tetragonal intermetallic Fe4Ni [I4/m, No. 87] was studied in EAM (force field), where its K0 equals 162 GPa. When Fe0.8Ni0.2 (alloy, ε (hcp), P63/mmc) is measured, the bulk modulus is 171.8 GPa (high-pressure phase, extrapolated to zero pressure, diamond-anvil XRD).

Within RPBE, In2PAs [Pm] is found to have a conduction-band effective mass of 0.03 mₑ.

A neutral P vacancy in Al2PAs [R3m] (28-atom cell, from the pure elements) was studied in DFT (PBEsol), where its ΔEf equals 4.23 eV.

Within PET-MAD-S 1.6 (machine-learned potential), a freestanding sheet of rhombohedral ZrSSe [R3m, No. 160] (1L) (remark: doubtful: it includes the strain energy of another functional's geometry) is found to have a formation energy from the elements of -1.51 eV atom⁻¹.

Within RPBE, a slab cut parallel to the (110) plane of cadmium telluride CdTe (≈14 Å thick, Te → S substitution at the outermost Te sites) is found to have a theoretical lowest direct band-gap energy E_dir of 1.010 eV.

The (110) surface of 3C-SiC [F-43m] (4.6 Å film, hydrogen-capped) was studied in DFT-LDA, where its VBM depth below vacuum equals 5.40 eV.

monoclinic Pb5S4Te(010) [C2/m, No. 12] (film 6.5 angstroms in thickness) was studied in HSE06 hybrid DFT, where its VBM depth below vacuum equals 4.80 eV.

NaCl-type BaSe(001) (film 9.8 angstroms in thickness) was studied in DFT (PBEsol), where its VBM depth below vacuum equals 4.25 eV. In experiments on BaSe (cubic, Fm-3m), the ionisation energy is 4.7 eV (298 K, photoelectric threshold).

spinel Fe2MnO4 [Fd-3m] was studied in r2SCAN meta-GGA (remark: not the ground state), where its magnetic moment per atom equals 2.02 μ_B/atom. Experiment gives it a saturation moment per atom of 0.669 μB (spinel, ceramic, extrapolated to 0 K, fired at 1330 C in CO2/H2 = 100).

A sheet of Sn2Pt2S4TeSe3 was studied in LAK (remark: doubtful: it includes the strain energy of another functional's geometry), where its formation energy from the elements equals -0.34 eV atom⁻¹.

tetragonal Na3PSe4 [P-421c, No. 114] was studied in PET-OMAD-S (machine-learned potential), where its V/N equals 23.7 Å³ per atom.

The (010) surface of SnGeO4 [P21/c] (9.4 Å film) was studied in MACE-MPA-0 (machine-learned potential), where its surface energy equals 0.96 J/m2.

Within DFT (PBE), rutile SnO2(110) [P42/mnm, No. 136] (film 10.2 angstroms in thickness) is found to have a VBM depth below vacuum of 7.25 eV. In experiments on SnO2 (rutile, P42/mnm), the ionisation energy is 8.5 eV.

A Nb_W center (6-fold site) in trigonal Ti2W2C3Si [P-3m1, No. 164] (8.33% Nb doping) was studied in r2SCAN meta-GGA, where its a equals 3.079 angstrom, its unit-cell parameter c equals 22.49 angstrom, its average distance from the dopant site to its 6 nearest neighbors equals 2.216 angstrom and its relative variation of the volume per atom equals 0.286 %.

trigonal tin platinum selenide SnPtSe4 [P-3m1, No. 164] was studied in rev-vdW-DF2, where its DOS near EF (about ±0.4 eV) equals 0.217 states/eV per atom.

A v_Zr^0 center in orthorhombic zirconium titanium silicide ZrTiSi4 [Amm2, No. 38] (relative to the pure elements, supercell of 30 atoms) was studied in optB88-vdW (remark: doubtful: it includes the strain energy of another functional's geometry), where its ΔEf equals 3.28 eV.

Within DFT (PBEsol), an As_Si center (next to 5 Ge and 5 W) in monoclinic WGeSi [Cm, No. 8] (site fraction 1/12) is found to have an energy of substitution of 0.98 eV.

Within DFT (PBEsol), a v_H^0 center (site 2 of 2) in tetragonal Li3NaH8N4 [I-4, No. 82] (32 atoms/cell) is found to have a mean radial shift ⟨Δr⟩ of the defect's first neighbours (negative if inward) of 0.228 angstrom and a maximum atomic displacement in the host lattice of 0.291 angstrom.

Within PBE+D3(BJ), a freestanding sheet of rhombohedral Al2TeSe [R3m, No. 160] (2-layer-thick film) is found to have a mean nearest-neighbour (NN) spacing of 2.550 angstrom, a thickness excluding van der Waals radii of 13.36 angstrom and an average interlayer spacing of 8.341 angstrom.

Within DFT (PBE), a v_Ni^0 center in L12 Ni3Pt [Pm-3m, No. 221] (supercell size: 32 atoms, chemical potential limit: Ni-rich) is found to have a ΔEf of 1.34 eV.

Within r2SCAN meta-GGA, rhombohedral InBP2(11-20) [R3m, No. 160] (film 7.3 angstroms in thickness) is found to have a mean nearest-neighbour (NN) spacing of 2.087 angstrom, a film thickness t from the outermost nuclear positions of 6.545 angstrom and a shortest interatomic distance of 1.920 angstrom.

Within WC, a freestanding sheet of chromium bromide CrBr3 is found to have an electron affinity of 4.53 eV.

tetragonal NbTiCN(110) [P4/mmm, No. 123] (film 4.3 angstroms in thickness) was studied in DFT (PBEsol), where its mean nearest-neighbour (NN) spacing equals 2.076 angstrom, its film thickness t from the outermost nuclear positions equals 2.289 angstrom and its shortest interatomic distance equals 2.017 angstrom.

trigonal tungsten molybdenum nitride WMoN2 [P3m1, No. 156] was studied in PET-OMat-S (machine-learned potential), where its C44 equals 209.2 GPa and its ν_VRH equals 0.264.